Ba5P4 (Cmce, no. 64)
functional: DFT-HSE06
theoretical smallest direct gap: 1.804 eV

NiS2 (nickel disulphide) (P2_1/c, no. 14), freestanding sheet, N = 2 layers
functional: DFT-HSE06
theoretical smallest direct gap: 2.134 eV

KRb2As (P6_3/mmc, no. 194), (11-20) face, 14.6 Å thick film
functional: DFT-r2SCAN
remark: doubtful: the gap is so narrow that the bands may be crossed or inverted
theoretical smallest direct gap: 0.148 eV

ScSiSe3 (R-3, no. 148), freestanding sheet, N = 4 layers
functional: r²SCAN+D3(BJ)
theoretical smallest direct gap: 1.597 eV

CdTlSbBr6 (P312, no. 149), (11-20) face, 7.1 Å thick film
functional: DFT-HSE06
theoretical smallest direct gap: 4.101 eV

Ba3Y2O6 (I4/mmm), (101) surface, 8.5 Å film
functional: DFT-PBEsol
theoretical smallest direct gap: 2.893 eV

CdSe (cadmium(II) selenide), (10-10)-oriented film, t ≈ 11 Å, outermost Se atoms replaced with Te
functional: HSE06@PBE
theoretical smallest direct gap: 1.464 eV

ZrMgN2 (I4_1/amd, no. 141), (110) face, 11.0 Å thick film
functional: DFT (LDA)
theoretical smallest direct gap: 0.861 eV

ordered W0.2Mo0.8Se2 (Cm, no. 8), freestanding sheet, 1 ML
functional: HSEsol
theoretical smallest direct gap: 1.922 eV
hole eff. mass (directional harmonic avg.): 0.501 mₑ
experiment: bulk W0.2Mo0.8Se2 (alloy, P63/mmc): smallest direct gap = 1.55 eV (single crystal, 300 K, A exciton transition energy, exciton binding not added, piezoreflectance)

ZnInAsTe (R3m), (11-20) surface, 10.7 Å film
functional: HSEsol+SOC
theoretical smallest direct gap: 1.348 eV

CdHg2Zn2Se5 (R3m), (11-20) surface, 4.2 Å film
functional: DFT-HSE06
theoretical smallest direct gap: 2.512 eV

Cu2CaGeSe4 (I-42m, no. 121), (100) face, 6.1 Å thick film
functional: HSE12s
theoretical smallest direct gap: 1.993 eV

cotunnite plumbous chloride
functional: evGW0@PBEsol
theoretical smallest direct gap: 4.626 eV
experiment: band gap = 4.86 eV (orthorhombic, 5 K, from n=1 and n=2 excitons, assumed hydrogenic, exciton series)

SnTa2O6 (C2/m, no. 12), (010) face, 7.7 Å thick film
functional: HISS
theoretical smallest direct gap: 4.064 eV

Zr2La2O5Te2 (I4/mmm, no. 139)
functional: DFT-PBEsol
theoretical smallest direct gap: 0.610 eV

ordered Hf0.25Zr0.75S2 (P2/m, no. 10)
functional: HSE06+D3(BJ)
theoretical smallest direct gap: 1.843 eV
hole eff. mass (directional harmonic avg.): 0.762 mₑ

Al3BP3As (Pmm2)
functional: DFT-PBEsol
theoretical smallest direct gap: 0.439 eV

ordered W0.2Mo0.8S0.8Se1.2 (Cm, no. 8), freestanding sheet, N = 2 layers
functional: HSE12
theoretical smallest direct gap: 1.967 eV
hole eff. mass (directional harmonic avg.): 1.061 mₑ

RbTlAu2I4 (I222)
functional: HISS+SOC
theoretical smallest direct gap: 3.404 eV

HfNi4P2 (P42/mnm), (001) surface, 3.5 Å film
functional: DFT-HSE06
remark: doubtful
theoretical smallest direct gap: 0.315 eV

MgLiBN2 (I-4m2, no. 119), (100) face, 15.1 Å thick film
functional: DFT (LDA)
theoretical smallest direct gap: 2.486 eV

GaBNP (C2/m, no. 12), freestanding sheet, N = 5 layers
functional: HSE06+D3
theoretical smallest direct gap: 2.958 eV

Al5ScN6 (P31m, no. 157), (10-10) face, 14.3 Å thick film
functional: optB86b-vdW
theoretical smallest direct gap: 3.131 eV

Cs3H2F (Immm, no. 71), (001) face, 19.6 Å thick film
functional: DFT-r2SCAN
theoretical smallest direct gap: 2.833 eV

SrCoRuGe2 (I-4m2), (100) surface, 8.2 Å film
functional: DFT-HSE06
theoretical smallest direct gap: 0.459 eV

MgCs2Br4 (I4/mmm, no. 139), (100) face, 5.4 Å thick film
functional: SCAN+rVV10
theoretical smallest direct gap: 4.758 eV

PdRb2Br4Cl2 (I4/mmm, no. 139), (101) face, 5.9 Å thick film
functional: r²SCAN+rVV10
theoretical smallest direct gap: 1.181 eV

CaTa2O6 (calcium metatantalate) (C2/m, no. 12), (010) face, 5.7 Å thick film
functional: DFT-HSE06
theoretical smallest direct gap: 5.471 eV

InB2P2As (P3m1, no. 156), (11-20) face, 5.2 Å thick film
functional: DFT-PBEsol
remark: doubtful: the gap is so narrow that the bands may be crossed or inverted
theoretical smallest direct gap: 0.238 eV

PbKF2Br (Cmcm, no. 63), (100) face, 11.9 Å thick film
functional: DFT-HSE06
theoretical smallest direct gap: 5.021 eV

ZrSnS3 (Pnma, no. 62), (010) face, 5.5 Å thick film
functional: SG4
theoretical smallest direct gap: 1.593 eV
experiment: bulk ZrSnS3 (Pnma): band gap = 1.16 eV (powder, optical measurement)

LaCN2F (Cmcm, no. 63)
functional: sX-LDA
theoretical smallest direct gap: 3.629 eV